Calculated properties

Within PBE0, ScLuO3 (I4/mcm) is found to have a theoretical band gap of 3.63 eV. Within HSE03, α-NiS is found to have a theoretical band gap of 0.00 eV. Experiment gives NiS (P63/mmc) a band gap of 0.15 eV (hexagonal NiAs-type, low-temperature phase, single crystal, optical reflectivity). Within r2SCAN, Cd2NiH4 (Cmmm) is found to have a theoretical band gap of 0.00 eV. LuPb2TaO6 (R3) (at the lattice parameters of LaPb2TaO6) was studied in PBEsol, where its theoretical band gap equals 2.16 eV. FePO4-II (antiferromagnetic order between adjacent (001) planes) was studied in HSE06, where its theoretical band gap equals 3.25 eV. Within PBE, FeNiSi2 (Pmn2_1) ((001) plane strained biaxially by -4.5%, remaining dimensions unchanged) (remark: doubtful: the gap is so narrow that the bands may be crossed or inverted) is found to have a theoretical band gap of 0.09 eV. Ta3WMo4N4 (P4mm) was studied in PBEsol, where its theoretical band gap equals 0.00 eV. Bi2S3 (R-3m) (biaxial ε_∥ = +0.75%, (0001) plane) was studied in r2SCAN+D4, where its theoretical band gap equals 0.99 eV. As measured, unstrained Bi2S3 (phase not stated) has a band gap of 1.3 eV (direct, approximate). columbite TiO2 (under uniaxial strain of +1% in the [001] direction) was studied in PBEsol0, where its theoretical band gap equals 4.87 eV. Experimentally, TiO2 (Pbcn) has a band gap of 3.18 eV (powder, nanostructure, valence-loss EELS and UV-VIS diffuse reflectance). ordered ZrS1.5Se0.5 (P3m1) was studied in LDA (VWN), where its theoretical band gap equals 0.40 eV. HfS2 (P6_3mc) was studied in HSE06, where its theoretical band gap equals 1.74 eV. Measurements on HfS2 (P-3m1) find a band gap of 2.06 eV (20 K, transmittance and thermoreflectance). Within PBE0@PBE, 4H-SiC (P63mc) (+2% biaxial strain in the (11-20) plane) is found to have a theoretical band gap of 3.58 eV. Measurements on unstrained SiC (4H, P63mc) find a band gap of 3.26 eV (300 K). KBaZrNbO6 (F-43m) ((001) plane strained biaxially by +1.6%, remaining dimensions unchanged) was studied in LDA, where its theoretical band gap equals 2.13 eV. Within HSE06@PBE, In2Ge2O5 (P-3m1) is found to have a theoretical band gap of 1.10 eV. Within HSE06@PBE, NaMgHBr2 (Pmmm) is found to have a theoretical band gap of 4.77 eV. Within HSE06, PbHgSSe (P3m1) (pressurized to 2 GPa) is found to have a theoretical band gap of 0.98 eV. Within B3LYP, ordered Ba0.5Sr0.5ZrO3 (P4/mmm) (biaxial ε_∥ = +3.6%, (001) plane) is found to have a theoretical band gap of 4.86 eV. Within HSE06@PBE, ordered GaTe0.25Se0.5S0.25 (P3m1) is found to have a theoretical band gap of 1.00 eV. Within r2SCAN, Sr3SnZr2O9 (Cmmm) (pressurized to 12 GPa) is found to have a theoretical band gap of 4.59 eV. Al4PAs3 (Pmm2) was studied in LDA (VWN), where its theoretical band gap equals 1.22 eV. Within r2SCAN, PbSi7C8 (Pm) is found to have a theoretical band gap of 1.22 eV. Within TPSS, AuAgIn (R3m) is found to have a theoretical band gap of 0.00 eV. Within HSE03, SbFeO2F2 (C2/c) (pressurized to 8 GPa) is found to have a theoretical band gap of 2.05 eV. ordered In0.25Al0.75P0.5As0.5 (Pmm2) (under uniaxial strain of +0.8% in the [100] direction) was studied in PBE, where its theoretical band gap equals 1.26 eV.